Computed values

With hybrid DFT (HSE06), we obtain for InS (space group P42/m) a volume of 33.7 Å³ per atom. In the lab, InS (Pnnm) shows a volume of 23.29 Å³/atom (diffraction).
Calculations on Al5Si5C4N6 (space group P3m1) with DFT (r2SCAN) yield a volume of 10.3 Å³ per atom.